Simulation summary

- Ca4Pd3Si13 in P4mm: r2SCAN meta-GGA average volume per atom 17.8 Å^3/atom
- PbBrF in P4/nmm: HSEsol average volume per atom 21.6 Å^3/atom; vs experiment: volume 22.10 Å³/atom (diffraction)
- NaZnH3 in Pbcm: r2SCAN meta-GGA average volume per atom 11.4 Å^3/atom
- Na2MnSiO4 (sodium manganese orthosilicate) in Pc: GGA-PBE average volume per atom 13.5 Å^3/atom
- MgOs2O6 in P21/c: r2SCAN meta-GGA average volume per atom 10.7 Å^3/atom
- Sr3MnN3H in P63/m: r2SCAN meta-GGA average volume per atom 16.4 Å^3/atom
- CoPO3F in Cmc21: r2SCAN+U+rVV10 average volume per atom 11.3 Å^3/atom
- TlI7 in Pba2: r2SCAN+rVV10 average volume per atom 41.3 Å^3/atom